Q: What does r²SCANh give for Pb2Ti3O8 (space group P21/m)?
A: The theoretical bandgap is 3.4 eV.

Task: estimate the r2SCAN result for Ti8C3N4 (space group I4/mmm).
Answer: net magnetization 0.0 μB per atom

Task: estimate the HSE06 result for wurtz-stannite Cu2CdSiSe4.
Answer: volume per atom 23 A^3/atom

Q: What does r2SCAN give for Zr4Os2N (331) (space group Fd-3m)?
A: The surface energy γ is 2.3 J/m2.

Q: What does r²SCAN with the coupling to phonons give for Cu4Se5S (space group Pmmn)?
A: The linear specific heat coefficient at the r2SCAN level is 27.98 mJ/(mol K²).

Task: estimate the DD-r²SCANH with spin-orbit coupling result for GaAlTe3 (space group Cc).
Answer: energy by which the lowest direct gap exceeds the band gap with the DD-r2SCANH functional 0.44 eV

Q: What does r²SCAN+rVV10 give for Sb3Te2 (space group R-3m)?
A: The spin polarization of the current (negative for minority spin) is 0.00 %, the RMS Fermi velocity v_F,rms is 7.60 10⁵ m/s, the min. plasma freq. over all directions is 4.59 eV, the ρλ figure of merit is 16.0 10⁻¹⁶ Ω m², the best-axis ρλ product is 15.2 10⁻¹⁶ Ω m² and the (ρλ)_max (worst axis) is 17.9 10⁻¹⁶ Ω m².

Q: What does r2SCAN give for Cd3NpO6 (space group R-3)?
A: The theoretical bandgap is 2.1 eV.

Q: What does HSE06 give for BaSc2F8 (space group C2/m) (temperature: 300)?
A: The κ_ph at 300 K along the most thermally conductive direction, from the BTE at the HSE06 level is 2.94 W/m·K, the mean lattice contribution to the thermal conductivity at 300 K with all elements monoisotopic (Boltzmann equation, HSE06) is 2.47 W/m·K, the 4ph share of the total scattering rate of heat-carrying phonons at 300 K (HSE06 phonon BTE) is 8.0 %, the phonon mean free path at 50% cumulative lattice thermal conductivity at 300 K (BTE, HSE06) is 5.2 nm, the aa component of the lattice thermal conductivity tensor at 300 K (phonon Boltzmann equation, DFT-HSE06) is 2.64 W/m·K and the bb component of the lattice thermal conductivity tensor at 300 K (BTE with HSE06 force constants) is 2.07 W/m·K.

Q: What does r²SCAN0 give for LuMoO4 (space group C2/c)?
A: The E_form is -2.9 eV atom⁻¹.

Q: What does r2SCAN give for La3Al4Si6 (space group P-3m1)?
A: The G is 41 GPa and the modulus of elasticity in tension is 105 GPa.

Q: What does r²SCAN, for the best-conducting or the mean polarisation give for δ-AuSn (space group P63/mmc)?
A: The lowest plasmon energy for the most conductive or the average polarisation is 11.80 eV.

Q: What does r2SCAN give for Nb3Ni (space group Pm-3n)?
A: The volume per atom is 16 A^3/atom.

Task: estimate the r2SCAN result for Mg2PdAg (space group P4/mmm).
Answer: crystal density 6.46 g/cm³, energy above the convex hull of competing phases 0 meV atom⁻¹, cohesive energy 3.06 eV atom⁻¹ and N(E_F) 0.32 per eV per atom

Q: What does r²SCAN+rVV10 give for Hg2CdSe2S (010) (space group Cmc21)?
A: The surface energy γ is 0.3 J/m2.

Q: What does r2SCAN give for Zr3Zn3N (space group Fd-3m)?
A: The hyperbolic bandwidth is 0.00 eV, the CIELAB chroma C*_ab is 13, the L* value is 74.9, the a* (CIE 1976 L*a*b*) is -2, the b* component in CIE L*a*b* color space is 13 and the smallest principal plasma frequency ħω_p is 1.92 eV.

Task: estimate the r2SCAN result for ZrTi3N (space group Pm-3m).
Answer: crystal density 5.43 g/cm³, energy above the convex hull of competing phases 137 meV atom⁻¹, cohesive energy 5.66 eV atom⁻¹ and N(E_F) 0.85 per eV per atom

Q: What does r²SCAN+rVV10 give for ordered SnSe0.75S0.25 (space group Pm)?
A: The net magnetization is 0.0 μB per atom.

Experiment gives Rh2VSn (I4/mmm) a volume of 15.04 Å³/atom (diffraction).
Task: estimate the r2SCAN result for Rh2VSn (space group I4/mmm).
Answer: volume per atom 15 A^3/atom

Task: estimate the r²SCAN+U result for gahnite (ZnAl2O4).
Answer: net magnetization 0.0 μB per atom

Task: estimate the full matrix elements in PBEsol, on HSE06's bands result for AgAl3As2Se2 (space group P-4m2).
Answer: μ_e from full e–ph matrix elements 890 cm2/V·s and full-matrix-element hole mobility 59 cm2/V·s

Q: What does r2SCAN give for NdNiGe2 (space group Cmcm)?
A: The ω_p,mid/ω_p,max (principal values) is 0.97, the flat-surface solar absorptance is 46 %, the visible light transmittance of a film 10 nm thick is 28 %, the Q_LSP (−ε′/ε″) at 633 nm is 0.00, the reflectance R at λ = 633 nm is 49 % and the difference in %R between polarizations (λ = 633 nm) is 6 points.

Q: What does r2SCAN give for Li2PdO2 (space group Immm)?
A: The maximum directional lattice thermal conductivity at 300 K from the Boltzmann transport equation with r2SCAN is 37.38 W/m·K.

Q: What does r2SCAN give for NdS2 (space group P21/c) (remark: 4f levels left out)?
A: The theoretical Kane energy at the minimum direct band gap is 0.00 eV.